According to HSEsol, corundum-type Ta₂Mg₄O₉ has a static permittivity of 11.6. When Ta2Mg4O9 (P-3c1) is measured, the static permittivity is 11.5 (ceramic, microwave frequency). According to r2SCAN+D3, rocksalt KF has a longitudinal speed of sound of 4.89 km/s, a transverse speed of sound of 2.68 km/s and a Debye temperature of 326 K. In the lab, it shows a longitudinal speed of sound of 4.651 km/s (rock salt, 298 K, Hill average of single-crystal constants, ultrasonic pulse), a transverse speed of sound of 2.571 km/s (rock salt, 295 K, Hill average of single-crystal constants, ultrasonic pulse) and a Debye temperature of 336 K (calorimetric, low-temperature limit). At the AM05 level, AgCs₂F₄ in Cmce shows a lattice constant a of 14.274 Å, a lattice constant b of 6.540 Å and a lattice constant c of 6.539 Å. According to vdW-DF-cx, L12 Pt₃Sc has an energy of formation of -1.08 eV per atom. As measured, it has a formation enthalpy of -380 kJ/mol, or -0.98 eV/atom. According to CAM-B3LYP, Pb₂NbO₈Se₂Cl in P2₁ (at the r2SCAN geometry) has a computed least direct gap of 6.80 eV. According to HSE06+D3, CdCl2-type NiCl₂ in R3̄m (remark: D3 may have made this false; in its own antiferromagnetic order) has a net moment of 0.00 μB per atom. At the OFR2 level, full-Heusler MnRu₂Ge shows a spin moment of Mn of 3.03 μB. In experiments on it, the ordered moment is 3.8 μB (for Mn, neutron diffraction). At the HSEsol level, ZrSeS in P3m1 shows an energy of formation of -1.66 eV per atom. At the AFQMC level, rock-salt BaO in Fm-3m (on the r2SCAN structure) (remark: in a supercell of 8 atoms, carried to the infinite crystal by the RPA) shows a volume of 21.2 Å³ per atom. At the PBEsol level, NaSb in P21/c shows a lattice constant a of 6.708 Å, a lattice constant b of 6.323 Å, a lattice constant c of 12.364 Å and a cell angle β of 117.29 degrees. In experiments on NaSb (P21/c), a = 6.8, b = 6.34, c = 12.48 Å (experimental cell quoted from Crystal Structures 1, on the paper's own axes). At the rev-vdW-DF2 level, stage-1 RbC₈ shows a volume of 13.4 Å³ per atom. According to PBE0, KTP-type KTiO₅As has a volume of 14.6 Å³ per atom. Experiment gives it a volume of 14.43 Å³/atom (293 K, diffraction). At the r2SCANh level, Ba3MgTa2O9 in P-3m1 (on the r2SCAN structure) shows a computed least direct gap of 4.89 eV. According to HSE06, RbAg2SbS4 in P3221 has a computed band gap of 1.88 eV. According to PBE, ZnDyCsTe₃ in Cmcm has an energy of formation of -1.11 eV per atom. At the PBE+D3 level, NaI in Fm-3m shows a TO phonon at Γ of 128 cm⁻¹. Measurements on it find a zone-centre TO phonon of 117 cm⁻¹ (infrared reflectivity oscillator fit).